How well do first-principles methods describe FeO (Fm-3m)?

Formation energy: experiment: -272 kJ/mol, or -1.41 eV/atom (formation enthalpy, powder, tabulated thermochemical value); -64.3 kcal/mol, or -1.39 eV/atom (formation enthalpy, 291 K); -272 kJ/mol, or -1.4098 eV/atom (formation enthalpy, wustite, 298 K) | calculated: PBEsol -0.891 eV/atom; BLYP -0.968 eV/atom; PBE+D3 -0.893 eV/atom; rev-vdW-DF2 -1.006 eV/atom; LAK -1.333 eV/atom; revPBE -0.777 eV/atom; LDA -0.965 eV/atom; PBE -0.871 eV/atom; PET-OMATPES (a learned potential that was trained on r2SCAN), at its own relaxed structure and not DFT's -1.21 eV/atom; revTPSS -0.925 eV/atom; r²SCAN -1.259 eV/atom; rVV10 -1.012 eV/atom; PBE+U -1.46 eV/atom; r2SCAN+D3 -1.27 eV/atom
C12: experiment: 121 GPa (wüstite, single crystal) | calculated: LDA 121 GPa; PBEsol 157.8 GPa; PET-OMat-S (machine-learned potential) 149.2 GPa; r2SCAN+U 122 GPa
Shear modulus: experiment: 46.8 GPa (cubic, single crystal, isotropic average, zero-pressure intercept of linear fit below 4.7 GPa, GHz ultrasonic interferometry); 47 GPa (wüstite, 298 K, polycrystalline average) | calculated: r2SCAN+U 56.2 GPa; PBEsol 47.85 GPa; LDA 79.7 GPa
Density: experiment: 5.7 g/cm³ (wüstite); 5900 kg/m³, or 5.9 g/cm³ (293 K) | calculated: r²SCAN 6.145 g/cm³; PBEsol 6.221 g/cm³; PBE 5.96 g/cm³; LDA 6.552 g/cm³
Longitudinal speed of sound: experiment: 6.35 km/s (rock salt, polycrystal) | calculated: LDA 6.92 km/s; r2SCAN+U 6.39 km/s